1. Cs3Ag2SnAs3 [P-62m]: r2SCAN+rVV10 average volume per atom 33.0 Å³ per atom
2. YBS₃ [Pna2₁, #33]: GGA-PBEsol mean linear thermal expansion coefficient at 300 K (full QHA, PBEsol) 10.6 ppm/K, degree of compensation of positive thermal expansion by NTE modes at T = 300 K, calculated with PBEsol 2 %
3. black orthorhombic cesium lead iodide: r2SCAN+rVV10 calculated electronic band gap 2.07 eV
4. LaIrSe3 [Pnma]: r2SCAN+rVV10 formation energy from the elements -1.34 eV/atom
5. Na₂HgPb [F4̄3m, #216]: r²SCAN average volume per atom 25.0 Å³ per atom
6. Li₂C₁₂IBr [P1, #1]: r2SCAN+rVV10 magnetic moment 0.00 μB per atom
7. nickel carbodiimide [P6₃/mmc, #194], element: Ni: PBEsol+U+V average linear-response Hubbard U 8.34 eV, mean linear-response V (metal–ligand) 1.08 eV, d-projected weight at the valence-band maximum (VBM) within PBEsol+U+V 7 %
8. BaBeSi₂O₆ [P2₁, #4]: r²SCAN formation energy from the elements -3.12 eV/atom
9. KAs₂O₃Cl [R3m, #160]: HSE calculated electronic band gap 4.93 eV
10. BaNiC₂ [I4̄m2, #119]: r2SCAN+rVV10 B_0 64 GPa
11. K₄PtH₂ [R3̄m, #166]: HSE average volume per atom 33.4 Å³ per atom
12. Cs₂RbBiF₆ [Fm3̄m, #225]: G0W0 with spin-orbit coupling calculated electronic band gap 6.90 eV
13. NaMnO₃ [R3̄, #148]: r2SCAN+U average volume per atom 11.2 Å³ per atom
14. europium hydride chloride [P4/nmm, #129]: the free ion's multiplets effective magnetic moment of the free f ion at 300 K 7.9 μB
15. D022 TaGa₃: r²SCAN average volume per atom 15.6 Å³ per atom; vs experimental value: volume = 16.05 Å³/atom (diffraction)
16. RbAuMo2F6 [Fm-3m]: r2SCAN+U average volume per atom 15.5 Å³ per atom
17. Ta₃C₂ [P3̄m1, #164]: r²SCAN ρ 14.75 g/cm³, formation energy with respect to competing phases 24 meV atom⁻¹, energy of cohesion 8.51 eV/atom, total density of states (TDOS) at E_F 0.27 per eV per atom
18. LaRuI [P6₃/mmc, #194]: r2SCAN+rVV10 formation energy from the elements -0.88 eV/atom
19. Y3Mg3Co4 [Cmmm]: r²SCAN calculated electronic band gap 0.00 eV
20. Ag2BaO2 [I41/amd]: GGA-PBE formation energy from the elements -1.14 eV/atom
21. bismuth nickelate [R3c, #161]: r2SCAN+U+rVV10 ρ 9.20 g/cm³, formation energy with respect to competing phases 65 meV atom⁻¹, total density of states (TDOS) at E_F 0.12 per eV per atom
22. KBaBe₄As₄ [P4/mmm, #123]: GGA-PBE formation energy from the elements -0.47 eV/atom
23. scandium chloride [P6₃/m, #176]: r2SCAN+D4 magnetic moment 0.00 μB per atom
24. LiHfON [I4₁md, #109]: PBE0 calculated minimum direct band gap 4.99 eV, ρ 8.14 g/cm³, formation energy with respect to competing phases 26 meV atom⁻¹